First-principles data

Li₂AgAl (Fm3̄m, No. 225) by r2SCAN meta-GGA => volume 15 Å³/atom; vs measured: Li2AgAl (F-43m): volume = 16.00 Å³/atom (diffraction)
2H-gallium(III) arsenide, +1.2% uniaxial strain parallel to [112̄0] by DFT (PBEsol) => energy relative to the unstrained cell 1.131 meV/atom, uniaxial stress, positive in tension 1.330 GPa
LaYGa₂O₆ (P3̄m1, No. 164) by SevenNet-0 (machine-learned potential) => volume 14 Å³/atom
alpha-lithium metaaluminate, (0001) plane strained biaxially by +2.4% by SevenNet-l3i5 (machine-learned potential) => energy relative to the unstrained cell 12.82 meV/atom, mean in-plane stress, positive in tension 9.868 GPa
MgHgS₂ (P4̄m2, No. 115) by r2SCAN+D4 => volume 24 Å³/atom
yttrium diboride (P6/mmm, No. 191), at the lattice parameters of ScB₂ by DFT (PBEsol) => density of states within about 0.2 eV of the Fermi level 0.412 states/eV per atom, mean Fermi velocity 5.373 10⁵ m/s, shear modulus (Hill average) 218.8 GPa, Young's modulus (Hill average) 526.8 GPa, elastic constant C11 524.6 GPa, elastic constant C12 129.5 GPa
PbSbS₂Br (C2/m, No. 12) by DFT (PBEsol) => shortest distance from Pb to its first shell of neighbours 2.897 Å, longest distance from Pb to its first shell of neighbours 2.978 Å
2H-MoS2 (P63/mmc), at 1 GPa by DFT-LDA => volume 17 Å³/atom; vs measured: MoS2 (P63/mmc) at ambient pressure: volume = 17.86 Å³/atom (diffraction)
SrHf7 (Pmm2) by SevenNet-0 (machine-learned potential) (remark: doubtful: it relaxed to a cell whose proportions differ from the given one's by over 8%) => volume 25 Å³/atom
CdZn4Se5 (I-4m2), -2% biaxial strain in the (100) plane by Stillinger-Weber (force field) => energy relative to the unstrained cell 6.796 meV/atom, mean in-plane stress, positive in tension -2.305 GPa
Cd₅MnSe₂Te₄ (Cm, No. 8) by DFT (PBE) => hole mass (harmonic mean over directions) 0.156 m_e, largest spin moment on one atom 4.234 μB
orthorhombic germanium monosulfide, -2% uniaxial strain parallel to [001] by HSE06@PBE (remark: doubtful: the k-points may have missed a band edge, or a crossing of bands) => calculated band gap 1.5 eV; vs measured: unstrained GeS (orthorhombic, Pnma): band gap = 1.74 eV (4.2 K)
MgIn2HfO6 (P-3m1), +2.25% uniaxial strain along [11-20], other dimensions held by r2SCAN meta-GGA => calculated smallest direct gap 1.874 eV
SrPbBi₄O₈ (Amm2, No. 38) by MACE-MPA-0 (machine-learned potential) => lowest optical phonon at the zone centre (negative if imaginary) -66.01 cm⁻¹
VMoN₂ (P6̄m2, No. 187), (0001) plane strained biaxially by -1% by DFT (PBEsol) => density of states within about 0.2 eV of the Fermi level 0.492 states/eV per atom, energy relative to the unstrained cell 4.112 meV/atom, mean in-plane stress, positive in tension -7.233 GPa
GaScN₂ (P3m1, No. 156) by SCAN => volume 13 Å³/atom